First-principles data

Within DFT-HSE06, the (110) surface of TiRhCoZn in F-43m (8.3 Å film) is found to have a theoretical band gap of 0.00 eV.
An antimony substitutional on tin in cubic Rh-Sn compound Rh7Sn in Fm-3m (1 of 4 replaced) was studied in DFT-PBEsol, where its density of states within about 0.4 eV of the Fermi level equals 1.093 states/eV per atom.
the monoclinic Co-Ni-Al compound Co5NiAl6 (100) surface in P2/m (18.0 Å thick) was studied in SG4 (remark: doubtful: it includes the strain energy of another functional's geometry), where its surface energy equals 2.33 J/m².
Within DFT-PBEsol, orthorhombic Sr-Ag-In compound SrAg2In5 in Immm is found to have a density of states within about 0.2 eV of the Fermi level of 0.318 states/eV per atom, a shear modulus (Hill average) of 21.29 GPa, a Young's modulus (Hill average) of 56.33 GPa, a Poisson's ratio (Hill average) of 0.323, a longitudinal speed of sound in a polycrystal of 3.308 km/s and a transverse speed of sound in a polycrystal of 1.692 km/s.
trigonal ordered SnS1.2Se0.8 in P-3m1 was studied in HSE06+D3(BJ), where its theoretical widest gap near the Fermi level equals 1.181 eV and its theoretical gap between filled and empty levels equals 1.181 eV. In experiments on SnS1.2Se0.8 (alloy, P-3m1), the band gap is 1.71 eV (300 K, piezoreflectance).
A (10-11) slab of Au-In-Ga compound Au4InGa2 (~11 Å thick, indexed on the ordered crystal's axes, outermost Ga replaced by Si) was studied in DFT-HSE06, where its density of states within about 0.2 eV of the Fermi level equals 0.266 states/eV per atom.
The (110) surface of V2FeNiSn2 in I-42d (6.1 Å film) was studied in DFT-PBEsol (remark: doubtful), where its mean distance to the nearest neighbour equals 2.376 Å, its distance between the film's outermost nuclei equals 4.599 Å and its shortest distance between two atoms equals 2.222 Å.
the orthorhombic ScHf2NiCu2Al3 (010) surface in Amm2 (22.3 Å thick) was studied in r2SCAN+rVV10, where its work function equals 3.66 eV.
A zirconium substitutional on uranium in hexagonal UReB3 (uranium rhenium boride) in P63/mmc (1 of 12 replaced) was studied in DFT-r2SCAN, where its density of states within about 0.4 eV of the Fermi level equals 0.621 states/eV per atom.
MgMnCu2S4 in I-42m was studied in DFT-PBEsol, where its transverse speed of sound in a polycrystal equals 2.017 km/s and its elastic Debye temperature equals 257.8 K.
As substituting for Te (site 7 of 8) in Cd3Zn5Te8 in P1 (1 in 16) was studied in DFT-PBEsol, where its substitution energy equals 1.15 eV.
Within SG4, monoclinic Au-Cu-Sn compound Au8CuSn2 in C2/m (remark: doubtful: it includes the strain energy of another functional's geometry) is found to have an energy of formation of -0.05 eV per atom.
The (110) surface of FeNiZn2 in P4/mmm (7.4 Å film) was studied in HSE12s, where its theoretical band gap equals 0.00 eV.
Within optB86b-vdW, a neutral N vacancy in Li7AuN2 in Cmmm (40-atom cell, from the pure elements) (remark: doubtful: it includes the strain energy of another functional's geometry) is found to have a defect formation energy of 1.69 eV.
Within r2SCAN+SOC, a gallium substitutional on gold in orthorhombic Ba-Au-Zn compound Ba2AuZn3 in Fmmm (1 of 4 replaced) (remark: doubtful) is found to have a substitution energy of 0.58 eV.
tetragonal Ag-In-Sn compound Ag2In2Sn in P4/mbm was studied in MACE-MPA-0 (machine-learned potential), where its shear modulus (Hill average) equals 7.78 GPa, its Young's modulus (Hill average) equals 22.15 GPa, its elastic constant C11 equals 60.59 GPa, its elastic constant C12 equals 51.71 GPa, its elastic constant C13 equals 42.66 GPa and its elastic constant C33 equals 48.61 GPa.
A (11-20) slab of rhombohedral VCo2Si3 (vanadium cobalt silicide) in R3m (5.6 Å thick) was studied in DFT (LDA), where its work function equals 4.81 eV.
the orthorhombic Ni3AsS (110) surface in Pmc21 (9.5 Å thick) was studied in MS-PBEl (remark: doubtful: it includes the strain energy of another functional's geometry), where its surface energy equals 0.93 J/m².
The (100) surface of V5Al3 in I4/mmm (3.7 Å film) was studied in r2SCAN+D3(BJ)-ATM, where its density of states within about 0.2 eV of the Fermi level equals 1.167 states/eV per atom.
Within optPBE-vdW, the tetragonal Ti-W-Ir compound Ti3WIr2 (110) surface in P4/mmm (8.8 Å thick) is found to have a work function of 4.58 eV.
A copper substitutional on silver (10-fold site) in orthorhombic Ba-Ag compound Ba5Ag3 in Fmmm (1 of 12 replaced) was studied in DFT-r2SCAN, where its substitution energy equals 0.84 eV.
Within r2SCAN+rVV10, a (110) slab of tetragonal LaCoPdP2 (lanthanum cobalt palladium phosphide) in P4/nmm (6.2 Å thick) is found to have a surface energy of 1.57 J/m².
Within DFT-HSE06, the rhombohedral W-Co-Ni compound W2Co3Ni3 (10-10) surface in R32 (9.7 Å thick) (remark: doubtful: it includes the strain energy of another functional's geometry) is found to have a surface energy of 2.97 J/m².
Within DFT-HSE06, a (100) slab of tetragonal BaPt2As2 (barium platinum arsenide) in I4/mmm (6.7 Å thick) is found to have a work function of 3.86 eV.
Within MS-PBEl, Ag3AsSe4 in P-43m is found to have a density of states within about 0.4 eV of the Fermi level of 0.393 states/eV per atom.
An iron substitutional on vanadium (8-fold site) in orthorhombic V-Ru compound V3Ru5 in Pbam (1 of 12 replaced) was studied in DFT-HSE06 (remark: doubtful: it includes the strain energy of another functional's geometry), where its substitution energy equals 1.34 eV.
Within DFT-r2SCAN, Zr2NiCu in P21/m is found to have a shortest distance between two atoms of 2.555 Å.
Within PET-OMat-S (machine-learned potential), triclinic Mg-Rh-Ga compound Mg5Rh4Ga2 in P-1 is found to have a bulk modulus of 98 GPa.
Within DFT-r2SCAN, tetragonal Rb2VF2Br4 in I4/mmm is found to have a volume of 29.6 Å³ per atom.
trigonal Zr8Ge2C3N3 in P-3m1 was studied in DFT-HSE06, where its density of states within about 0.4 eV of the Fermi level equals 0.255 states/eV per atom.
Within PET-OMat-S (machine-learned potential), Ni substituting for Ga in Ga2Te5 in I4/m (1 in 8) is found to have a substitution energy of 1.60 eV.
Within DFT (LDA), a titanium substitutional on hafnium (site 2 of 3) in trigonal Hf3Ta2NbC6 (hafnium tantalum niobium carbide) in P3m1 (1 of 9 replaced) is found to have a density of states within about 0.4 eV of the Fermi level of 0.262 states/eV per atom.